Calculated properties

CrTaC (space group #156), biaxial ε∥ = +1.5%, (11-20) plane / DFT-PBEsol (remark: without LO-TO splitting) / maximum zone-center phonon frequency (no LO-TO splitting) 682 cm⁻¹
A15 Ta3Au (space group Pm-3n), -0.5% biaxial strain in the (001) plane / DFT (r2SCAN) (remark: without LO-TO splitting) / maximum zone-center phonon frequency (no LO-TO splitting) 225 cm⁻¹
ZrZnIn2N4 (space group #6) / DFT-PBEsol (remark: doubtful) / static relative permittivity 14.0
ordered In1.5Al0.5NSb (space group #6) / MACE-MPA-0 (machine-learned potential) / modulus of rigidity (Hill average) 19.32 GPa / E_VRH 52.13 GPa / highest Gamma-point phonon wavenumber of the calculated cell 640.8 cm⁻¹ / Poisson's ratio from the Hill-averaged bulk and shear moduli 0.349 / polycrystalline longitudinal elastic wave velocity vl 3.640 km s⁻¹ / transverse elastic wave velocity in the polycrystal 1.752 km s⁻¹
AlPSnS (space group #156) / rVV10 / directionally averaged hole effective mass (harmonic mean) 0.300 mₑ / modulus of rigidity (Hill average) 20.03 GPa / E_VRH 50.30 GPa / elastic modulus C11 100.8 GPa / elastic modulus C12 25.81 GPa
hexagonal perovskite VCsCl3 / hybrid DFT (HSE06) (remark: not the ground state; without LO-TO splitting) / maximum zone-center phonon frequency (no LO-TO splitting) 320 cm⁻¹
BaCuIn (space group P-6m2) / DFT-PBEsol / K0 38 GPa
HgK2Br3Cl (space group #8) / DFT (r2SCAN) (remark: doubtful: two programs disagree under PBEsol) / lattice parameter along the a axis 14.93 angstrom / unit cell dimension b 4.354 angstrom / unit-cell parameter c 8.252 angstrom
RuO2 (space group P42/mnm), +1% biaxial strain in the (110) plane / MACE-MPA-0 (machine-learned potential) / cell volume per atom 11.1 Å^3/atom; vs experiment: unstrained RuO2 (P42/mnm): volume 10.45 Å³/atom (diffraction)
AlGa2B2Sb5 (space group #160) / HISS / computed energy gap 0.47 eV
PbSnSr2Si (space group #6) / hybrid DFT (HSE06) / density of electronic states g(E) within roughly 0.2 eV on either side of the Fermi level 0.293 states/eV per atom / modulus of rigidity (Hill average) 14.20 GPa / E_VRH 37.29 GPa / Poisson's ratio from the Hill-averaged bulk and shear moduli 0.314 / polycrystalline longitudinal elastic wave velocity vl 3.056 km s⁻¹ / transverse elastic wave velocity in the polycrystal 1.593 km s⁻¹
SrLi2GeS2Se2 (space group C2), +2% biaxial strain in the (001) plane / r2SCAN+D3(BJ) / average high-frequency dielectric constant 4.849 / long-wavelength index of refraction (isotropic average) 2.202
ordered InP0.8Sb0.2 (space group #44), biaxial ε∥ = -2.4%, (100) plane / DFT (r2SCAN) / lattice parameter along the a axis 4.341 angstrom / unit cell dimension b 20.84 angstrom / unit-cell parameter c 5.878 angstrom / calculated density 5.120 g/cc / average nearest-neighbor distance 2.548 angstrom / shortest In–X distance (X in the first shell) 2.522 angstrom
As3Se2 (space group #166) / hybrid DFT (HSE06) (remark: doubtful: it relaxed to a cell whose proportions differ from the given one's by over 8%) / computed energy gap 0.00 eV; vs experiment: As3Se2 (amorphous): optical gap 1.85 eV (film, unimplanted, optical absorption)
ordered Hf0.2Ti0.8S2 (space group #12), ε_biax = +1.6% in the (001) plane, all other strains zero / r2SCAN+rVV10 (remark: without LO-TO splitting) / maximum zone-center phonon frequency (no LO-TO splitting) 365 cm⁻¹
ordered Hf0.5Zr0.5S1.5Se0.5 (space group #6), -1% strain applied along the [001] axis / HSE06+D3 / cell volume per atom 23.6 Å^3/atom